{"compound": "CdHgZn2S4", "space_group": "I-4", "method": "DFT (PBEsol)", "bulk modulus B_0 [GPa]": 69}
{"compound": "CaPd2Au4", "space_group": "I4/mmm", "method": "DFT (PBEsol)", "bulk modulus B_0 [GPa]": 136}
{"compound": "BaZn2SiGe", "space_group": "Imm2", "method": "DFT (PBEsol)", "bulk modulus B_0 [GPa]": 62}
{"compound": "Sc2MnIr2Sn", "space_group": "P-3m1", "method": "MACE-MPA-0 (machine-learned potential)", "bulk modulus B_0 [GPa]": 116}
{"compound": "Ca2Au2AsSb", "space_group": "P3m1", "method": "PET-MAD-S 1.6 (machine-learned potential)", "bulk modulus B_0 [GPa]": 54}
{"compound": "LiSr2AsO", "space_group": "P4/mmm", "method": "DFT (PBEsol)", "bulk modulus B_0 [GPa]": 57}
{"compound": "AsSe3S2F", "space_group": "P1", "method": "r2SCAN+D3(BJ)", "bulk modulus B_0 [GPa]": 14}
{"compound": "ZrSiS", "space_group": "P4/nmm", "method": "DFT (PBEsol)", "bulk modulus B_0 [GPa]": 139, "measured": "bulk modulus 141 GPa (tetragonal PbFCl-type, high-pressure synchrotron XRD)"}